- ScInN2 [Pmc21]: r²SCAN volume 14.9 Å³ per atom
- CsAgCl2 [P4/nmm, tetragonal]: r²SCAN volume 31.6 Å³ per atom [experimental value: CsAgCl2 (Cmcm): volume = 29.84 Å³/atom (diffraction)]
- Ti2Ni2Al [P4/mbm, tetragonal]: EAM (force field) volume 15.5 Å³ per atom
- K2Li4LuScSb4 [C2/m, monoclinic]: PET-OMat-S (machine-learned potential) volume 26.6 Å³ per atom
- ZrZn3 [P63/mmc]: r²SCAN+SOC volume 16.0 Å³ per atom
- BaLa2Pt [R-3m, rhombohedral]: PET-MAD-S 1.6 (machine-learned potential) volume 41.2 Å³ per atom
- Ga2Si2O7 [C2/m]: GGA-PBEsol volume 10.4 Å³ per atom
- Nb5WMo4 [P4/mmm]: GGA-PBEsol volume 16.3 Å³ per atom
- Sn3Se2S4 [P-1, triclinic]: r²SCAN+D3(BJ) volume 24.1 Å³ per atom
- Li2B2Se3S [C2, monoclinic]: r²SCAN volume 17.0 Å³ per atom
- Hf2ZrSe6 [C2/m]: r²SCAN+D3(BJ) volume 25.2 Å³ per atom
- HfZrSiGeO8 [I-4m2, tetragonal]: GGA-PBEsol volume 11.2 Å³ per atom
- SrAgZn [P-62m, hexagonal]: GGA-PBEsol volume 23.7 Å³ per atom
- In2Al2BAs4P [Cm]: PET-OMat-S+D3(BJ) (machine-learned potential) volume 22.0 Å³ per atom
- Sr4Ag2Cu2Bi3As [Imm2]: r²SCAN volume 27.9 Å³ per atom
- Nb2TiSnS4Se4 [C2/m, monoclinic]: r²SCAN+rVV10 volume 21.7 Å³ per atom
- NiAu4Cu5 [P4/mmm, tetragonal]: EAM (force field) volume 13.9 Å³ per atom
- AuO [P21/c, monoclinic]: SevenNet-l3i5 (machine-learned potential) (remark: doubtful: it relaxed to a cell whose proportions differ from the given one's by over 8%) volume 15.6 Å³ per atom
- Na2PtO3 [C2/m, monoclinic]: MACE-MPA-0+D3(BJ) (machine-learned potential) volume 11.4 Å³ per atom [experimental value: Na2PtO3 (C2/c): volume = 11.23 Å³/atom (diffraction)]
- Ga3BiSb2Se6Te3 [P31m]: r²SCAN+D3(BJ) volume 26.2 Å³ per atom
- NiAu2Zn [P4mm, tetragonal]: r²SCAN volume 14.6 Å³ per atom
- Y2Fe2In [P2/m, monoclinic]: GGA-PBEsol volume 20.0 Å³ per atom
- SnSi2Ge3 [Cmc21, orthorhombic]: r²SCAN volume 23.5 Å³ per atom
- GaAl3InBP6 [Cm, monoclinic]: r²SCAN volume 19.7 Å³ per atom
- Bi2Sb2STe5 [P2/m, monoclinic]: HSE06+D3 volume 31.9 Å³ per atom
- BaAu2InSn [P4/nmm]: GGA-PBEsol volume 25.8 Å³ per atom
- Cu2HgIn2S5 [Cm, monoclinic]: MACE-MPA-0 (machine-learned potential) volume 23.0 Å³ per atom
- Pt2Pd7 [P-31m]: r²SCAN volume 15.0 Å³ per atom
- Co2PtTe6 [P-31m, trigonal]: r²SCAN volume 24.2 Å³ per atom
- Hf2PdGe2 [P4/mbm, tetragonal]: PET-MAD-S 1.6 (machine-learned potential) volume 17.4 Å³ per atom
- MgZn2CdO4 [Pmmm]: GGA-PBEsol volume 10.5 Å³ per atom
- MgBeSnPbAs4 [I-4, tetragonal]: GGA-PBEsol volume 25.2 Å³ per atom